Calculated properties

Q: What does DFT (r2SCAN) give for In2TeS4 [I4/m]?
A: The computed energy gap is 1.86 eV.

Q: What does DFT (r2SCAN) give for a (01-12)-oriented LiNbO3-type zinc tin trioxide surface (remark: may be polar)?
A: The E_surf is 1.59 J m⁻².

Q: What does hybrid DFT (HSE06) give for Al2Zn3S6 [#146]?
A: The computed energy gap is 3.71 eV.

Q: What does DFT (r2SCAN) give for rock-salt scandium monosulphide?
A: The atomic volume is 17.7 Å3/atom.
As measured, it has a volume of 17.23 Å³/atom (diffraction).

Q: What does DFT (r2SCAN) give for alpha-strontium metasilicate [#15]?
A: The crystallographic density D_x is 3.65 g/cm^3, the decomposition energy (negative if stable) is -57 meV atom⁻¹ and the cohesive energy is 6.27 eV atom⁻¹.
Experimentally, it has a density of 3.65 g/cm³ (monoclinic).

Task: estimate the a photovoltaic cell's simulation (drift-diffusion, with HSE06's gap and AMSET on r2SCAN's bands) result for Cd3BeTe4 [P-43m].
Answer: laser power converter efficiency at a wavelength of 638 nm 54.7 %, FF (laser, λ = 638 nm) 81 %, short-circuit responsivity under a 638 nm laser 484 mA/W and open-circuit voltage under 638 nm laser illumination 1.39 V

Q: What does r2SCAN+rVV10 give for α-Sn3Co?
A: The maximum on-site magnetic moment is 0.88 Bohr magnetons, the saturation magnetisation μ_0M_s is 0.00 T, the modulus of the electron spin polarization P(E_F) is 0.00 % and the E(lowest non-FM order) − E(FM) is -16 meV per magnetic atom.

Q: What does r2SCAN+rVV10 give for Zn2CdCaTe4 [#121]?
A: The crystallographic density D_x is 4.96 g/cm^3, the decomposition energy (negative if stable) is 141 meV atom⁻¹ and the cohesive energy is 2.85 eV atom⁻¹.

Q: What does r2SCAN+rVV10 give for C6H14N4 [#14]?
A: The atomic volume is 7.5 Å3/atom.

Q: What does hybrid DFT (HSE06) give for GaNaK2P2 [#72]?
A: The computed energy gap is 2.16 eV.

Q: What does DFT (r2SCAN) give for ZnBa3O4 [#62]?
A: The atomic volume is 17.8 Å3/atom.

Task: estimate the DFT (r2SCAN) result for LiCu2PS4 [I-42m].
Answer: ΔE_rxn for S(s) loss 0.65 eV per S atom and first-stage gravimetric sulfur release capacity 38.3 %